- SnSrTi2O6 (Fm-3m): LDA crystal density 5.719 g/cc, average nearest-neighbor distance 2.093 Å, a 7.732 Å, mean Sn-site bond distance (CN = 12) 2.734 Å
- hcp scandium: PET-MAD-S 1.6 (machine-learned potential) volume per atom 25.2 A^3/atom [experiment: volume 24.81 Å³/atom (diffraction)]